Simulation summary

r2SCAN gives wurtzite InAs a mean atomic volume of 28.5 A^3/atom. In experiments on InAs (F-43m), the volume is 27.79 Å³/atom (diffraction).